Within LDA on r2SCAN geometries, the (111) ISF in AlSb (aluminum antimonide) (F-43m, #216) (electron concentration 10×10²⁰ cm⁻³) (remark: not checked against measurements) is found to have a fault energy of 16.1 mJ/m².
a MgO/BeO superlattice (rock salt, (110) orientation) (2 and 1 cation planes in turn, stress-free, space group P21/m, pseudocubic axes a ≤ b, single domain at 0 K and fixed strain) was studied in r2SCAN+rVV10 with PBEsol's Born charges and ε∞ (remark: not checked against measurements; r2SCAN+rVV10 misses the rise in permittivity seen in real (Be,Mg)O films), where its permittivity between fields of ±1 MV/cm (normal to the layers) equals 7.48, its polarization induced by 1 MV/cm (normal to the layers) equals 0.57 μC/cm² and its energy density stored at 1 MV/cm (normal to the layers) equals 0.29 J/cm³.
Within optB88-vdW//rev-vdW-DF2, NH₃ on IrAl(110) with mixed Al/Ir termination (slab cell with a surface area of 1.02 nm²) (remark: not checked against measurements; at best metastable in rev-vdW-DF2) is found to have a mean adsorption energy per adsorbate (negative if bound) (7.8 per nm²) of -0.39 eV.
Within ωB97X-D3(BJ), the formation of MoO(SiH₂Cl)Cl₂ from MoOCl₃ and SiH₂ via gas-phase insertion is found to have a reaction entropy at 298 K and 1 bar of -156.3 J/(mol K) and a zero-point contribution to the reaction enthalpy of 17.0 kJ/mol.
Within PBEsol ΔSCF on r2SCAN+rVV10 geometries, a C atom (in C5H10O2; bonded to 2 O and C, and to C of the surface) of reacted tBuCOOH (turned into C6H13O2 (with CH3 from the slab, on Si)) on α-cristobalite SiO2(101) with 2.4 OSiMe3 and 2.4 OH per nm² (coverage 0.61 per nm²) (remark: its lab check passed, but had no case like this; one of several forms of this termination; other products may be lower) is found to have a core-level C 1s binding energy (from the vacuum level of the adsorbate-free surface, calibrated to one measured line) of 292.97 eV.
Within r2SCAN with semicore states, an O atom (bonded to 1 In, 1 Ga and 2 Zn at 1.86 to 2.29 Å) in amorphous InGaZnO4 (cooled at 270 K/ps) (defect-free, quenched sample 6) (remark: such values missed their lab check; a learned potential made the glass) is found to have a quadrupole coupling C_Q of ¹⁷O of -3.22 MHz.
Within transition-state theory on ωB97M(2)//PBE0-D3(BJ), the gas-phase reaction BMe2(NEtMe) → BHMe2 + MeN=CHMe (remark: not checked against measurements) is found to have a log10 of the high-pressure rate constant in s⁻¹ (200 °C) of -13.2, a log10 of the high-pressure rate constant in s⁻¹ (300 °C) of -8.6 and a log10 of the high-pressure rate constant in s⁻¹ (400 °C) of -5.3.
An O atom (bonded to 2 In and 2 Zn; 3.31 Å from the defect) at an O vacancy holding one H (charge +1; as H on metal; the missing O was bonded to 2 In and 1 Zn; nearest metals Zn at 1.9 Å, In at 1.9 Å, In at 2.1 Å, Zn at 3.4 Å and Zn at 3.5 Å) in amorphous In-Zn mixed oxide with a molar In-to-Zn ratio of 1:1 was studied in r2SCAN (remark: such values missed their lab check; a learned potential made the glass), where its quadrupole coupling C_Q of ¹⁷O equals -2.46 MHz and its field-gradient asymmetry η equals 0.87.
B–F bond scission in adsorbed BF on Mo(110) with a B precoverage of 23.2 × 10^14 cm⁻² (slab cell with a surface area of 1.12 nm²) was studied in RPBE//rev-vdW-DF2 (remark: not checked against measurements), where its reaction energy (each species adsorbed separately) equals 0.01 eV.
Within ωB97M-V/SMD//B3LYP-D4, the aqueous cleavage of the Sn-O bond of Sn(OH)3-OGa(OH)2(H2O) (a cluster model of an oxide of In, Ga, Zn or Sn, such as IGZO or ITO) by OH⁻ (hydrolysis reaction, 3 additional explicit waters, etchant concentration 1 mol/L) (remark: this method missed its lab check; the metal has fewer neighbors than in many solids, so may react far more easily than its film; the metal may hold too few waters; ωB97M-V's barriers on metals are below measured ones; forms with a further bridge, which can be much lower, were left out) is found to have a gas-phase electronic part of the Gibbs energy barrier at 25 °C of 50.6 kJ/mol, a continuum solvation part of the Gibbs energy barrier at 25 °C of -9.4 kJ/mol, a zero-point part of the Gibbs energy barrier at 25 °C of 1.5 kJ/mol, a thermal enthalpy part of the Gibbs energy barrier at 25 °C of -3.1 kJ/mol and an entropic (-TΔS) part of the Gibbs energy barrier at 25 °C of 6.3 kJ/mol.
the reaction SiOCH₃(a) → CH₃O(a) + Si(a) on TaSi₂(10-12) (Si termination) was studied in r2SCAN+rVV10//rev-vdW-DF2 (remark: not checked against measurements), where its reaction energy (each species adsorbed separately) equals -0.17 eV.
the Sc-Pt-In compound ScPtIn (P-62m, #189) was studied in r2SCAN, where its lattice constant a equals 7.560 Å and its lattice constant c equals 3.530 Å. When it is measured, a = 7.546, c = 3.483 Å (single crystal, single-crystal X-ray diffraction).
The reaction AlCH3(g) → AlCH3* (adsorption of a growth species) on AlN(11-20) (clean surface) (A_cell = 1.07 nm²) was studied in r2SCAN+rVV10, where its change in the cell's outward dipole (with the molecule adsorbed, from the slab before adsorption) equals 0.17 e Å.
Within PBEsol on rescaled r2SCAN geometries, a free-standing [110] NW (diameter 0.81 nm) of Rh (Fm-3m, #225) (periodic cell of 10 atoms, current parallel to the wire, at 300 K) (remark: not checked against measurements; functionals differ widely on its moments) is found to have a ballistic conductance (Fermi level shifted by -0.2 eV) of 11.9 G₀, a ballistic conductance (Fermi level shifted by -0.1 eV) of 12.3 G₀, a ballistic conductance (Fermi level shifted by +0.1 eV) of 12.2 G₀ and a ballistic conductance (Fermi level shifted by +0.2 eV) of 11.2 G₀.
The complex formed by H at an interstitial site and a Cu substitutional on Zn (Hᵢ–Cu_{Zn}) in zincite (ZnO) (charge +1, spin 1/2, about Cs symmetry, nucleus: O with 1 Cu at 1.90 Å and 3 Zn at 2.02 Å, 1.9 Å from the atom with the most spin) was studied in r2SCAN on HSE06 geometries, where its quadrupole coupling eQVzz/h of ¹⁷O equals -3.36 MHz and its net spin on the atom (in its Voronoi cell) equals 0.140 electrons.
MoOCl₂ on β-Mo₂N(001) with both Mo and N atoms in the terminating layer was studied in rev-vdW-DF2 (remark: some starts fell apart, so it may be short-lived), where its zero-point energy change on adsorption equals 0.04 eV, its net Bader charge on the adsorbate equals -1.11 e, its work function change on adsorption (one adsorbate per 1.08 nm²) equals 0.47 eV and its highest harmonic wavenumber of the adsorbate equals 708 cm-1.
Within r2SCAN, interstitial Cl in a stack of amorphous HfO₂ between TiN(001) electrodes with 5.2 extra O per nm² (2.3 Å from the outermost atomic plane of the electrode at interface 1, 8.6×10¹³ cm⁻²) (remark: one site in one model; the defect moves or rebonds away from this site) is found to have a number of Bader electrons that the electrode gains from the defect of -0.64, a length of the Cl atom's shortest bond, to Ti of 2.43 Å and a Bader charge of the Cl atom of -0.69 e.
Within HSE06+rVV10 on r2SCAN+rVV10 geometries, one Ag atom on a free-standing trigonal-prismatic (1H) WS₂ monolayer missing one S atom from its upper face (remark: not checked against measurements) is found to have a barrier to pass through the sheet from where it lands (from above) of 7.17 eV and a barrier to pass through the sheet from where it lands (from below) of 5.63 eV.
GaN(0001), with OH on three in four of the top Ga atoms and H2O on the rest, after adsorbing 1.0 HF per nm² (1.05 nm² cell) was studied in r2SCAN+rVV10 (remark: from a provisional projection; the polar slab has an unscreened field; the starting surface has a lower form), where its mean F-Ga ICOHP (added F bonded to 1 Ga) equals -6.60 eV and its mean F-Ga bond order ICOBI (added F bonded to 1 Ga) equals 0.60.
Within r2SCAN molecular dynamics, one impact of a neutral 5 eV F atom on clean monoclinic HfO₂(-111) surface (incident along the normal, aimed at a point 0.1 Å from the highest Hf atom, on a line that passes 1.69 Å from O at the top and 0.10 Å from Hf 0.9 Å below the top, slab at 0 K, depths below the host's highest atom, negative above it) (remark: the total energy wasn't well conserved; one trajectory, not a mean) is found to have a gain in potential energy (at 49.2 fs) of -0.51 eV, a gain in potential energy (at 60.7 fs) of 1.22 eV, a gain in potential energy (at 74.4 fs) of 2.06 eV and a gain in potential energy (at 115.4 fs) of 2.19 eV.
the RuBr + O⁻ channel of DEA to gaseous RuOBr was studied in PBE0-D3(BJ)//ωB97X-D3(BJ) (remark: not checked against measurements; a ground state's spin is unsure), where its thermochemical threshold energy at 0 K equals 3.16 eV.
Within HSE06 on r2SCAN geometries, an O atom (bonded to 4 In; 3.58 Å from the defect) at interstitial H (charge -1; as a hydroxyl; nearest metals In at 2.6 Å, In at 2.7 Å, In at 2.7 Å, In at 2.8 Å and In at 2.9 Å) in amorphous-phase In₂O₃ (remark: such values missed their lab check; a learned potential made the glass; it may ionize in a larger cell; metals trap two of the electrons, and in HSE06 such forms are almost never as stable as charge +1) is found to have a quadrupole coupling C_Q of ¹⁷O of -2.51 MHz.
Within r2SCAN ΔSCF on r2SCAN+rVV10 geometries, an O atom (in C3NiO3; bonded to C; O-C 1.14 Å) of the adsorbed product of the step Ni(CO)4 → Ni(CO)3* + CO* on bare Ru(0001) surface (θ = 0.99 nm⁻²) (remark: not checked against measurements; the product may have lower forms) is found to have a core-level O 1s binding-energy shift (relative to O bonded to C in gaseous Ni(CO)4, after adding the adsorbate-free surface's work function) of -2.90 eV, an initial-state part of the O 1s shift (relative to O bonded to C in gaseous Ni(CO)4, after adding the adsorbate-free surface's work function) of -0.12 eV and a final-state (screening) part of the O 1s shift (relative to O bonded to C in gaseous Ni(CO)4, after adding the adsorbate-free surface's work function) of -2.78 eV.
the sublimation 2 Cu(OAc)(s) → Cu2C4H6O4(g) (chain structure, space group P21/m, 4 formula units per primitive cell) was studied in rev-vdW-DF2 (remark: this method missed its lab check on differences between like compounds; probably too high, as the crystal has no thermal expansion or disorder; a free molecule has an imaginary mode), where its sublimation entropy at 298 K and 1 bar equals 205 J/(mol K).
the first transition state in the aqueous cleavage of the Si-N bond of Si(OH)3-N(SiH3)2 (a cluster model of silicon nitride) by water (helped by NH3) (3 further explicit waters, etchant at 1 mol/L, associative path; at this point: Si-O forms and H transfer) was studied in B3LYP-D4/C-PCM, where its Si-N distance (bond to the leaving group) equals 1.758 Å, its magnitude of the imaginary frequency equals 436 cm-1, its Si-O distance (forming bond) equals 1.967 Å and its angle between the forming bond and the bond to the leaving group equals 86 degrees.
Within harmonic transition-state theory on rev-vdW-DF2, the Al(CH₃)₃Cl* + ScCl₂* → Al(CH₃)₂Cl* + Sc(CH₃)Cl₂* step on the (111) surface of Al₃Sc with mixed Al/Sc termination (remark: this method missed its lab check on barriers; the saddle is only one stage's, and another may be higher; DFT didn't follow the whole path) is found to have a log10 of the backward rate constant in s⁻¹ (300 °C, per site at unit coverages) of 5.7.
The (100) surface of Si (Fd-3m, #227) (19.0 Å thick slab, cleaved between atomic planes separated by 1.36 Å, reconstructed in a 7.69 Å × 7.69 Å surface cell) was studied in r2SCAN (remark: may be a surface state), where its depth of the highest filled level below the vacuum level equals 5.23 eV.
Within transition-state theory with Eckart tunneling on ωB97M-V//ωB97X-D3(BJ), the gas-phase abstraction Ru(cymene)(chd) + OH → Ru(cyclo[C(C(CH3)2)CHCHC(CH3)CHCH])(chd) + H2O (chd: 1,3-cyclohexadiene, cymene: p-cymene) (remark: not checked against measurements; overstated, as the saddle lies below the reactants) is found to have a log10 of the reaction probability per collision (100 °C, high-pressure limit) of 0.0, a log10 of the reaction probability per collision (200 °C, high-pressure limit) of -0.2, a log10 of the reaction probability per collision (300 °C, high-pressure limit) of -0.6 and a log10 of the reaction probability per collision (400 °C, high-pressure limit) of -1.0.
Within r2SCAN-D4//ωB97X-D3(BJ), an intermediate of the gas-phase ligand exchange Ru(Me-amd)2(CO)2 + BH3 → RuH(Me-amd)(CO)2 + BH2N(C(CH3)(NCH3))(CH3) (singlet, with both the old and the new bonds; Me-amd: N,N'-dimethylacetamidinate) (remark: not checked against measurements) is found to have an enthalpy at 298 K relative to the separated reactants of -198.5 kJ/mol.
the Rh(OH) + Cl⁻ channel of DEA to gaseous RhCl(OH) was studied in r2SCAN-D4//ωB97X-D3(BJ) (remark: not checked against measurements), where its thermochemical threshold energy at 0 K equals 0.15 eV.
Within binary-encounter-Bethe (BEB) theory on Hartree-Fock orbitals with an ωB97M-V threshold, gaseous Ta(NH2)4 (name: tetraamidotantalum) (remark: not checked against measurements; Hartree-Fock's electronic state may differ from DFT's) is found to have a total electron-impact ionization cross section at 50 eV of 14.9 Å², a total electron-impact ionization cross section at 70 eV of 15.7 Å², a total electron-impact ionization cross section at 100 eV of 15.4 Å², a total electron-impact ionization cross section at 200 eV of 12.3 Å², a total electron-impact ionization cross section at 500 eV of 7.31 Å² and a total electron-impact ionization cross section at 1000 eV of 4.44 Å².
the aqueous equilibrium [NbO(C6H5O2)(OH)2(H2O)] ⇌ [NbO(C6H4O2)(OH)2(H2O)]⁻ + H⁺ (ligand, in any protonation state: catecholate) was studied in PBE0-D3(BJ)/SMD//B3LYP-D4 with no outer waters and a literature proton hydration energy (remark: the same calculation in ωB97M-V/SMD missed its lab check; the method's mean absolute error on like measurements is 4.1 log units), where its pKa at 25 °C equals 1.5.